Computed values

r2SCAN, of the electrons alone, at long wavelengths run on CoAl3O6 (space group R3) finished: refractive index = 2.036, birefringence = 0.003
r2SCAN, of the electrons alone, at long wavelengths run on AlLaO₃ (space group Imma) finished: refractive index = 2.098, birefringence = 0.017; vs observed: AlLaO3 (phase not stated): refractive index = 4.98 (at 299792 nm, at 1 THz)
r2SCAN, of the electrons alone, at long wavelengths run on Ga₄SiP₂S (space group I4̄) finished: refractive index = 3.121, birefringence = 0.008
r2SCAN, of the electrons alone, at long wavelengths run on TiPtSr₂O₆ (space group I4/m) finished: refractive index = 2.540, birefringence = 0.014
r2SCAN, of the electrons alone, at long wavelengths run on Sr₄As₂O (space group I4/mmm) finished: refractive index = 2.589, birefringence = 0.089
r2SCAN, of the electrons alone, at long wavelengths run on Ba₂CaB₂O₆ (space group R3̄m) finished: refractive index = 1.801, birefringence = 0.128
r2SCAN, of the electrons alone, at long wavelengths run on chalcopyrite NaPN2 (space group I-42d) finished: refractive index = 1.945, birefringence = 0.015
r2SCAN, of the electrons alone, at long wavelengths run on HgCd(SeCN)4 (space group I-4) finished: refractive index = 1.892, birefringence = 0.137
r2SCAN, of the electrons alone, at long wavelengths run on ScAl3C2O2 (space group R-3m) finished: refractive index = 2.537, birefringence = 0.058
r2SCAN, of the electrons alone run on GeSi2C3 (space group Cmc21) finished: refractive index = 2.639, birefringence = 0.054
r2SCAN, of the electrons alone, at long wavelengths run on gamma-MgH2 (space group Pbcn) finished: refractive index = 1.927, birefringence = 0.020; vs observed: MgH2 (alpha, rutile type, P42/mnm): refractive index = 1.96 (at 589.3 nm, along c, optical measurement)
r2SCAN, of the electrons alone run on Cu₃PS₄ (space group I4̄2m) finished: refractive index = 3.019, birefringence = 0.043